Relaxed structures from a DFT study of F on P's site in BP (F-43m)

They can include metastable forms and reference structures, such as a clean host or a free molecule. Learned potentials proposed many of the starting structures, and made any amorphous part.

A periodic cell (B27FP26, charge -2, net moment 2 μB), relaxed in r2SCAN with forces of up to 0.35 eV/Å left:
54
Lattice="-6.8043 0 6.8043 0 6.8043 6.8043 -6.8043 6.8043 0" pbc="T T T"
B -4.531 2.273 2.276
B -6.795 4.556 2.284
B -9.052 6.812 2.284
B -0.106 2.4 2.412
B -4.402 6.698 2.415
P -3.398 3.407 3.402
P -5.646 5.701 3.391
P -7.906 7.964 3.389
B -4.567 4.537 4.538
B -6.8 6.811 4.541
B -9.072 9.042 4.537
B -6.8 2.275 4.561
B -9.06 4.549 4.552
B -11.333 6.807 4.561
P -5.649 3.391 5.695
P -7.925 5.684 5.683
P -3.4 5.669 5.665
P -5.663 7.945 5.668
P -10.22 7.958 5.695
P -7.94 10.207 5.664
B -4.383 2.421 6.704
B -9.056 2.274 6.817
B -6.796 4.529 6.82
B -11.335 4.551 6.815
B -9.082 6.813 6.819
B -4.529 6.809 6.812
B -0.023 6.774 6.762
B -6.8 9.079 6.812
B -9.055 11.357 6.829
F -12.763 7.617 7.495
P -5.659 5.667 7.943
P -7.942 7.949 7.943
P -3.39 7.939 7.941
P -10.206 10.206 7.931
P -5.669 10.218 7.939
P -7.923 12.489 7.941
P -7.912 3.393 7.964
P -10.217 5.696 7.963
B -9.074 4.535 9.047
B -6.797 6.812 9.081
B -9.073 9.088 9.088
B -11.324 11.338 9.087
P -7.94 5.667 10.199
P -10.218 7.938 10.193
P -5.665 7.942 10.217
P -12.477 10.191 10.189
P -7.926 10.218 10.21
P -10.196 12.485 10.208
B -9.075 6.82 11.341
B -11.33 9.083 11.348
B -13.592 11.333 11.337
P -7.947 7.94 12.459
P -10.199 10.212 12.481
P -12.472 12.458 12.453

A periodic cell (B27FP26, charge -1, net moment 1 μB), relaxed in r2SCAN with forces of up to 0.31 eV/Å left:
54
Lattice="-6.8043 0 6.8043 0 6.8043 6.8043 -6.8043 6.8043 0" pbc="T T T"
B -4.531 2.272 2.279
B -6.795 4.548 2.279
B -9.06 6.813 2.278
B -0.121 2.413 2.416
B -4.388 6.681 2.419
P -3.396 3.409 3.401
P -5.654 5.691 3.395
P -7.915 7.953 3.393
B -9.063 4.545 4.548
B -4.549 4.539 4.542
B -6.795 6.814 4.541
B -9.069 9.061 4.542
B -6.798 2.274 4.553
B -11.335 6.81 4.552
P -5.662 3.399 5.689
P -7.928 5.681 5.676
P -3.4 5.673 5.666
P -10.212 7.946 5.69
P -5.662 7.946 5.669
P -7.934 10.208 5.664
B -4.399 2.405 6.705
B -9.06 2.272 6.815
B -11.336 4.547 6.814
B -6.798 4.537 6.819
B -9.072 6.812 6.819
B -4.529 6.81 6.811
B -0.023 6.776 6.768
B -6.799 9.079 6.81
B -9.057 11.355 6.816
F -12.77 7.619 7.522
P -5.66 5.673 7.94
P -7.934 7.947 7.941
P -3.395 7.943 7.94
P -10.199 10.213 7.941
P -5.666 10.213 7.94
P -7.932 12.48 7.944
P -7.923 3.401 7.952
P -10.209 5.685 7.951
B -9.07 4.54 9.055
B -6.799 6.808 9.081
B -9.068 9.083 9.084
B -11.329 11.345 9.084
P -7.937 5.67 10.201
P -10.206 7.94 10.2
P -5.666 7.942 10.211
P -12.472 10.204 10.198
P -7.928 10.215 10.21
P -10.197 12.484 10.209
B -9.069 6.815 11.345
B -11.332 9.079 11.346
B -13.596 11.341 11.342
P -7.947 7.942 12.46
P -10.199 10.213 12.479
P -12.47 12.46 12.456

A periodic cell (B27FP26, charge +2), relaxed in r2SCAN with forces of up to 0.35 eV/Å left:
54
Lattice="-6.8043 0 6.8043 0 6.8043 6.8043 -6.8043 6.8043 0" pbc="T T T"
B -4.527 4.527 0.012
B -4.535 2.273 2.27
B -6.79 4.529 2.272
B -2.274 4.547 2.289
B -4.542 6.812 2.271
B -0.195 2.47 2.469
P -3.405 3.404 3.397
P -5.675 5.669 3.402
P -7.948 7.912 3.415
B -2.269 2.291 4.543
B -9.07 4.538 4.532
B -4.523 4.546 4.534
B -0.016 4.542 4.542
B -6.792 6.804 4.548
B -2.274 6.794 4.532
B -4.531 9.063 4.548
P -5.705 3.414 5.654
P -7.941 5.674 5.658
P -3.408 5.679 5.666
P -10.191 7.905 5.656
P -5.669 7.941 5.668
P -7.93 10.203 5.673
B -4.333 2.469 6.597
B -0.195 6.603 6.596
B -2.268 4.541 6.783
B -6.801 4.556 6.81
B -9.06 6.8 6.817
B -4.538 6.811 6.808
B -6.797 9.07 6.813
B -2.282 9.073 6.81
P -7.941 3.41 7.9
P -10.201 5.67 7.929
P -5.673 5.684 7.929
P -7.934 7.94 7.931
P -3.41 7.946 7.929
P -5.667 10.206 7.931
P -10.193 10.22 7.961
P -7.947 12.466 7.962
F -12.202 7.655 8.233
B -4.546 4.555 9.063
B -6.804 6.809 9.074
B -2.28 6.82 9.064
B -9.062 9.063 9.075
P -7.934 5.678 10.2
P -10.202 7.948 10.204
P -5.669 7.942 10.19
P -12.441 10.22 10.217
P -7.938 10.21 10.19
P -10.204 12.479 10.194
B -4.54 6.814 11.324
B -6.8 9.071 11.322
P -7.947 7.975 12.457
P -10.205 10.213 12.462
P -12.434 12.464 12.46

A periodic cell (B64FP63, charge +2), relaxed in r2SCAN:
128
Lattice="-9.0723 0 9.0723 0 9.0723 9.0723 -9.0723 9.0723 0" pbc="T T T"
B -4.536 4.534 0.004
B -6.803 4.534 2.269
B -2.281 4.549 2.287
B -4.537 6.804 2.272
B -6.802 9.068 2.272
B -0.21 2.477 2.483
P -3.411 3.401 3.403
P -5.673 5.672 3.399
P -7.944 7.93 3.409
P -10.223 10.182 3.42
B -9.068 4.534 4.537
B -4.539 4.543 4.532
B -11.339 6.801 4.538
B -6.799 6.804 4.537
B -2.274 6.808 4.533
B -9.065 9.069 4.547
B -4.536 9.067 4.537
B -6.804 11.332 4.546
B -2.284 2.285 4.552
B -0.019 4.552 4.552
P -5.668 3.401 5.661
P -7.94 5.672 5.668
P -3.404 5.673 5.667
P -10.207 7.933 5.674
P -5.673 7.941 5.67
P -12.472 10.195 5.671
P -7.939 10.206 5.678
P -10.207 12.474 5.678
B -4.519 2.285 6.787
B -11.338 4.533 6.807
B -6.784 4.55 6.791
B -2.271 4.54 6.801
B -13.609 6.803 6.806
B -9.067 6.804 6.806
B -4.538 6.808 6.798
B -0.018 6.788 6.788
B -11.337 9.069 6.807
B -6.803 9.072 6.807
B -2.28 9.053 6.792
B -9.073 11.34 6.809
B -4.537 11.336 6.806
B -6.802 13.605 6.805
P -7.963 3.413 7.927
P -10.209 5.675 7.936
P -5.668 5.679 7.938
P -12.471 7.933 7.937
P -7.94 7.941 7.939
P -3.411 7.938 7.939
P -14.724 10.183 7.921
P -10.206 10.203 7.939
P -5.673 10.208 7.939
P -12.466 12.474 7.938
P -7.937 12.474 7.938
P -10.206 14.734 7.938
B -6.587 2.478 8.861
B -0.208 8.858 8.864
B -9.064 4.553 9.079
B -4.519 4.553 9.054
B -11.339 6.804 9.077
B -6.803 6.811 9.07
B -2.284 6.788 9.054
B -13.597 9.07 9.079
B -9.071 9.074 9.074
B -4.544 9.072 9.071
B -11.336 11.34 9.073
B -6.806 11.34 9.073
B -2.285 11.332 9.081
B -9.072 13.603 9.073
B -6.803 15.865 9.078
P -10.216 3.412 10.179
P -12.478 5.673 10.204
P -7.936 5.685 10.208
P -14.737 7.932 10.199
P -10.207 7.941 10.204
P -5.671 7.938 10.209
P -12.467 10.205 10.206
P -7.939 10.207 10.207
P -3.417 10.203 10.209
P -14.725 12.49 10.227
P -10.207 12.475 10.209
P -5.673 12.474 10.205
P -12.472 14.741 10.216
P -7.938 14.735 10.206
P -10.221 16.993 10.229
F -16.731 9.915 10.495
B -6.81 4.551 11.333
B -9.074 6.811 11.341
B -4.538 6.804 11.339
B -11.338 9.071 11.341
B -6.806 9.074 11.338
B -2.284 9.077 11.335
B -13.598 11.332 11.341
B -9.072 11.34 11.339
B -4.543 11.342 11.341
B -11.339 13.605 11.344
B -9.065 15.865 11.343
P -10.206 5.679 12.475
P -12.477 7.941 12.471
P -7.935 7.939 12.473
P -14.736 10.212 12.481
P -10.207 10.208 12.471
P -5.671 10.203 12.473
P -16.989 12.49 12.491
P -12.472 12.473 12.478
P -7.94 12.474 12.472
P -14.738 14.744 12.479
P -10.207 14.738 12.478
P -12.478 17.004 12.48
B -6.806 6.805 13.606
B -9.074 9.072 13.6
B -4.538 9.074 13.607
B -11.339 11.336 13.609
B -6.803 11.343 13.601
B -13.607 13.606 13.61
P -10.206 7.938 14.733
P -12.477 10.208 14.74
P -7.936 10.204 14.727
P -14.74 12.473 14.745
P -10.208 12.476 14.738
P -17.001 14.741 14.744
P -12.473 14.74 14.745
P -14.739 17.005 14.738
B -6.81 9.079 15.861
B -9.063 11.333 15.86
P -10.215 10.232 17.001
P -12.479 12.475 17.008
P -14.74 14.737 17.009
P -16.988 16.994 16.994

A periodic cell (B27FP26, charge +2), relaxed in HSE06 with forces of up to 0.12 eV/Å left:
54
Lattice="-6.8043 0 6.8043 0 6.8043 6.8043 -6.8043 6.8043 0" pbc="T T T"
B -4.528 4.526 0.013
B -4.535 2.272 2.27
B -6.79 4.526 2.272
B -2.278 4.551 2.29
B -4.54 6.81 2.27
B -0.201 2.476 2.475
P -3.406 3.404 3.394
P -5.677 5.67 3.4
P -7.95 7.911 3.418
B -2.269 2.293 4.541
B -9.07 4.538 4.535
B -0.019 4.542 4.541
B -4.52 4.551 4.528
B -6.792 6.804 4.549
B -2.279 6.792 4.527
B -4.531 9.064 4.549
P -5.701 3.423 5.646
P -7.939 5.672 5.661
P -3.407 5.68 5.666
P -10.185 7.905 5.652
P -5.668 7.941 5.669
P -7.93 10.204 5.671
B -4.325 2.478 6.59
B -0.204 6.595 6.59
B -2.268 4.541 6.782
B -6.798 4.553 6.813
B -9.059 6.8 6.818
B -4.537 6.81 6.807
B -6.798 9.071 6.81
B -2.28 9.07 6.813
P -7.949 3.417 7.904
P -10.202 5.671 7.928
P -5.671 5.684 7.931
P -7.931 7.94 7.931
P -3.41 7.944 7.931
P -5.667 10.203 7.932
P -10.187 10.223 7.964
P -7.95 12.46 7.965
F -12.199 7.655 8.236
B -4.546 4.553 9.064
B -6.804 6.809 9.074
B -2.28 6.819 9.065
B -9.059 9.063 9.076
P -7.935 5.678 10.198
P -10.203 7.95 10.202
P -5.668 7.941 10.19
P -12.442 10.223 10.222
P -7.937 10.209 10.197
P -10.204 12.477 10.197
B -4.541 6.814 11.326
B -6.796 9.068 11.326
P -7.955 7.972 12.45
P -10.203 10.211 12.465
P -12.436 12.458 12.456

A periodic cell (B27FP26, charge +2), relaxed in DD-RSH-CAM with forces of up to 0.55 eV/Å left:
54
Lattice="-6.8043 0 6.8043 0 6.8043 6.8043 -6.8043 6.8043 0" pbc="T T T"
B -4.527 4.526 0.014
B -4.535 2.272 2.27
B -6.79 4.526 2.273
B -2.278 4.551 2.291
B -4.541 6.811 2.269
B -0.2 2.475 2.473
P -3.406 3.404 3.394
P -5.677 5.671 3.399
P -7.949 7.911 3.417
B -2.269 2.293 4.541
B -9.07 4.538 4.534
B -0.019 4.542 4.541
B -4.52 4.551 4.528
B -6.791 6.803 4.55
B -2.279 6.791 4.527
B -4.531 9.064 4.55
P -5.702 3.422 5.647
P -7.94 5.672 5.66
P -3.408 5.68 5.666
P -10.186 7.904 5.653
P -5.669 7.941 5.669
P -7.93 10.203 5.671
B -4.327 2.477 6.591
B -0.202 6.597 6.591
B -2.268 4.541 6.782
B -6.798 4.554 6.813
B -9.058 6.8 6.818
B -4.537 6.81 6.808
B -6.798 9.071 6.811
B -2.28 9.07 6.813
P -7.948 3.417 7.903
P -10.203 5.671 7.928
P -5.671 5.685 7.93
P -7.931 7.94 7.931
P -3.411 7.944 7.931
P -5.667 10.203 7.931
P -10.189 10.222 7.964
P -7.948 12.461 7.965
F -12.197 7.653 8.239
B -4.547 4.554 9.064
B -6.804 6.809 9.074
B -2.28 6.82 9.064
B -9.059 9.062 9.076
P -7.934 5.678 10.198
P -10.204 7.949 10.201
P -5.669 7.941 10.19
P -12.442 10.221 10.22
P -7.937 10.209 10.196
P -10.204 12.477 10.196
B -4.541 6.815 11.326
B -6.796 9.068 11.326
P -7.955 7.973 12.45
P -10.203 10.211 12.464
P -12.435 12.459 12.458
